Calculated properties

| Formula | Space group | Case | Method | Remark | Calculated band gap [eV] | lab value |
|---|---|---|---|---|---|---|
| wolframite-type NbScO$_4$ | P2/c, #13 | - | TASK | - | 4.42 | band gap 4.8 eV (monoclinic wolframite-type, powder, UV-vis diffuse reflectance) |
| InPt$_2$ | P6$_3$/mmc, #194 | pressurized to 5 GPa | HSE06 | - | 0.00 | - |
| Fe4IrNiSi2 | P-4m2 | - | HSE06 | - | 0.00 | - |
| Ga$_2$SiSe | Pmm2, #25 | - | HSEsol | - | 0.90 | - |
| La3Cu2Sn4 | C2/m | -2% biaxial strain in the (100) plane | HSE06 | - | 0.00 | - |
| Ag$_2$Se | Cmcm, #63 | at the lattice parameters of Ag$_2$S | HSE06 | doubtful: it relaxed to a cell whose proportions differ from the given one's by over 8% | 1.59 | unstrained Ag2Se (P212121): band gap 0.07 eV (approximate) |
| TaSiC$_2$ | R3m, #160 | - | rev-vdW-DF2 | - | 0.00 | - |
| C$_5$H$_8$F$_4$N$_2$O | C2/c, #15 | - | HSE06+D3(BJ) | - | 6.43 | - |
| ordered PbSnS$_{0.5}$Se$_{1.5}$ | P4mm, #99 | - | HSE06 | - | 0.00 | - |
| Ti3AlN | Pm-3m | -3% biaxial strain in the (111) plane | HSE06 | - | 0.00 | - |
| Al$_4$MoNb$_3$ | P-1, #2 | - | HSE06 | - | 0.00 | - |
| NbTiSe$_2$Te$_2$ | P3m1, #156 | at the lattice parameters of HfNbSe$_2$Te$_2$ | rVV10 | - | 0.00 | - |
| Zn$_3$Pt$_5$ | Pbam, #55 | - | HSE06 | - | 0.00 | - |
| orpiment (As2S3) | P21/c | - | PBE0 | - | 3.42 | band gap 2.5 eV (monoclinic) |
| Li$_{10}$SiP$_2$Se$_{12}$ | P4$_2$mc, #105 | under uniaxial strain of +0.5% in the [100] direction | N12 | - | 1.56 | - |
| CuCoO$_4$ | Cmmm, #65 | at the lattice parameters of IrCuO$_4$ | PBEsol+SOC | - | 0.00 | - |